Simulation summary

At the HSE06 level, MgHfCoGa (F-43m) (remark: doubtful: a missing or small moment may come from starting with too little spin, or none; without LO-TO splitting) shows a highest optical phonon frequency at Γ of 291 cm⁻¹.
According to MACE-MPA-0 (machine-learned potential), Rh4AgLi (Pmmm) (+3.6% shear strain between [010] and [001]) (remark: without LO-TO splitting) has a highest optical phonon frequency at Γ of 445 cm⁻¹.
According to HSEsol, Na2CuNbS4 (I-42m) (remark: without LO-TO splitting) has a highest optical phonon frequency at Γ of 428 cm⁻¹.
At the SevenNet-0 (machine-learned potential) level, Pb4SSe2Te (R3m) (at p = 2 GPa) (remark: without LO-TO splitting) shows a highest optical phonon frequency at Γ of 190 cm⁻¹.
At the PBEsol level, powellite (calcium molybdate) (ε_[001] = +2%, uniaxial) (remark: without LO-TO splitting) shows a highest optical phonon frequency at Γ of 878 cm⁻¹. Measurements on unstrained CaMoO4 (I41/a) find a highest zone-centre phonon of 877 cm⁻¹ (Raman spectroscopy).
According to PBEsol, MgCu2SiS4 (Pmn2_1) (+1% isotropic strain within the (001) plane) (remark: without LO-TO splitting) has a highest optical phonon frequency at Γ of 503 cm⁻¹.
At the PET-OMAD-S (machine-learned potential) level, La2Pd2PBiO2 (P4mm) (remark: doubtful: it relaxed to a cell whose proportions differ from the given one's by over 8%; without LO-TO splitting) shows a highest optical phonon frequency at Γ of 329 cm⁻¹.
At the SevenNet-0 (machine-learned potential) level, HfZrCuIn (I4/mmm) (at p = 15 GPa) (remark: without LO-TO splitting) shows a highest optical phonon frequency at Γ of 163 cm⁻¹.
According to r2SCAN+D4, Bi2Te3 (bismuth telluride) (R-3c) (remark: without LO-TO splitting) has a highest optical phonon frequency at Γ of 128 cm⁻¹. As measured, Bi2Te3 (R-3m) has a highest zone-centre phonon of 137.6 cm⁻¹ (4 K, Raman scattering).
According to HSE06, KLiSnS2 (C2/m) (at p = 4 GPa) (remark: without LO-TO splitting) has a highest optical phonon frequency at Γ of 501 cm⁻¹.
At the PBEsol level, SrZrO3 (Pnma) (-1% biaxial strain in the (001) plane) (remark: without LO-TO splitting) shows a highest optical phonon frequency at Γ of 788 cm⁻¹.
At the PBEsol level, Hg2Zn2S3Te (P3m1) (remark: without LO-TO splitting) shows a highest optical phonon frequency at Γ of 316 cm⁻¹.
According to MACE-MPA-0 (machine-learned potential), Y3O4Br (P4/mmm) (remark: without LO-TO splitting) has a highest optical phonon frequency at Γ of 546 cm⁻¹.
At the PBEsol level, CaPt3Ga4 (P4/mmm) (remark: without LO-TO splitting) shows a highest optical phonon frequency at Γ of 207 cm⁻¹.
According to PET-MAD-S 1.6 (machine-learned potential), BaHgGa2Al (I-4m2) (remark: without LO-TO splitting) has a highest optical phonon frequency at Γ of 227 cm⁻¹.
According to PBEsol, Sc3GaN4 (Pmmm) (remark: without LO-TO splitting) has a highest optical phonon frequency at Γ of 648 cm⁻¹.